Simulation summary

Q: What does DFT-PBEsol give for Ni$_{6}$SbTe$_{2}$ in I4mm?
A: The volume is 14.8 Å³/atom.

Task: estimate the DFT-r2SCAN result for the (111) surface of IrZn in Pm$\bar{3}$m.
Answer: surface energy 2.15 J/m2

Q: What does VASP (PBEsol with hybrid band edges) give for SnSe with 35% SnS, doped with 10^17 cm⁻³ Na, grown at 360 °C with anion share 1 (remark: in holes, at the solubility limit)?
A: The log10 of the doping limit per cm³ is 19.74.

Q: What does DFT-r2SCAN give for Si: the Si(001) surface with 1 C and 2 O added, structure 5b05c8?
A: The energy from the start is -0.31 eV.

Task: estimate the DFT-HSE06 result for wurtzite GaAs in P63mc.
Answer: calculated least direct gap 1.35 eV
In experiments on GaAs (zincblende, F-43m), the band gap is 1.42 eV (300 K, spectroscopic ellipsometry).

Q: What does DD-r2SCANH give for calcite-type aluminum orthoborate?
A: The calculated band gap is 10.12 eV.

Task: estimate the DFT-PBE result for the (101) surface of rammelsbergite (NiAs2) in Pnnm (no spin).
Answer: surface energy 0.59 J/m2

Task: estimate the DFT code (PBE) result for the type-A NiSi$_{2}$/Si interface with 3/3 ML of B in plane 0 and a doping concentration of 3 × 10²⁰ cm⁻³.
Answer: work of separation 2.50 J/m², Fermi level's depth in the slab's own bands 0.00 eV, log10 of the n-type contact resistivity -8.77 Ω cm² and log10 of the p-type contact resistivity -9.13 Ω cm²

Q: What does r2SCAN+rVV10 give for Ra$_{3}$BiBO$_{3}$ in R3m?
A: The energy of formation is -2.37 eV/atom.

Task: estimate the r2SCAN+rVV10 result for the (0001) surface of cadmium iodide (CdI$_{2}$) in R$\bar{3}$m.
Answer: surface energy 0.10 J/m2

Q: What does DFT-r2SCAN give for Be3HCO3(OH) in Pm?
A: The density is 2.28 g/cm³ and the cohesive energy is 5.52 eV/atom.

Q: What does our DFT code (PBE) with saddles give for Cu(0.15% Y) alloy with 60 nm grains separated by Σ5(100) twist boundaries?
A: The activation energy of the metal in the covered boundary is 1.03 eV, the solute left in the grains is 0.029 at%, the segregation energy is -1.48 eV and the log10 of the lifetime in hours is 3.36.